antiperovskite Ce3InN: calculated and measured properties

Lattice constant a. Calculations give 4.844 Å with DFT-PBEsol. Experiment gives 5.049 Å (X-ray powder diffraction), 5.047 Å (cubic) and 5.042 Å (cubic antiperovskite).